LiHg$_2$AlO$_4$ [P2/c] by HSE06 → theoretical smallest valence-to-conduction band separation at the same k-point 3.54 eV
TiSnMoO$_7$ [P2$_1$/c], (001) surface plane by r2SCAN+rVV10 → VBM depth below vacuum (semi-local functional) 8.42 eV, electron affinity (semilocal DFT) 6.66 eV
Bi$_2$ZnTiMoO$_9$ [Cm] by r2SCAN+rVV10 → shear modulus of elasticity 45 GPa, Young's modulus E 117 GPa
KPt$_2$In$_2$ [I4/mmm] by r2SCAN+rVV10 → enthalpy of formation -0.4 eV/atom
Zn4Ta2O9 [P-3c1] by r2SCAN+rVV10 → enthalpy of formation -2.3 eV/atom
LiMg$_4$Zn$_2$AlO$_8$ [I4/mmm] by r2SCAN+rVV10 → bulk modulus K 175 GPa
indium mononitride [P4$_2$/mnm] by HSE06 → theoretical electronic band gap 0.8 eV; vs observed: InN (P63mc): band gap 0.72 eV
Al3BC [P63/mmc] by r2SCAN → enthalpy of formation 0.0 eV/atom